an estimate of Ce³⁺'s light (r²SCAN+U ΔSCF and a learned potential's force constants, scaled to measurement) predicts that CaAl2O4 (space group P21/c) has an estimated Ce³⁺ 5d→4f emission energy of 3.22 eV.
an estimate of Ce³⁺'s light (r²SCAN+U ΔSCF and a learned potential's force constants, scaled to measurement) gives La2SiO5 (space group P21/c) an estimated Ce³⁺ 5d→4f emission energy of 3.28 eV.
an estimate of Ce³⁺'s light (r²SCAN+U ΔSCF and a learned potential's force constants, scaled to measurement) gives LiBaMgGaSiN4 (space group I-4) (site: Ba1) an estimated Ce³⁺ 5d→4f emission energy of 1.69 eV.
an estimate of Ce³⁺'s light (PBEsol ΔSCF and a learned potential's force constants, scaled to measurement) predicts that SrCa2Al2N4 (space group C2) has an estimated Ce³⁺ 5d→4f emission energy of 1.67 eV.
an estimate of Ce³⁺'s light (r²SCAN+U ΔSCF and a learned potential's force constants, scaled to measurement) predicts that Lu2Si2O7 (space group P43212) has an estimated Ce³⁺ 5d→4f emission energy of 3.04 eV.
an estimate of Ce³⁺'s light (PBEsol ΔSCF and a learned potential's force constants, scaled to measurement) gives CaSr2Li4Si2N6 (space group C2/m) an estimated Ce³⁺ 5d→4f emission energy of 2.22 eV.
an estimate of Ce³⁺'s light (r²SCAN+U ΔSCF and a learned potential's force constants, scaled to measurement) predicts that orthorhombic perovskite YLaO3 has an estimated Ce³⁺ 5d→4f emission energy of 3.46 eV.
an estimate of Ce³⁺'s light (PBEsol ΔSCF and a learned potential's force constants, scaled to measurement) predicts that LuRbO2 (space group R-3m) has an estimated Ce³⁺ 5d→4f emission energy of 1.94 eV.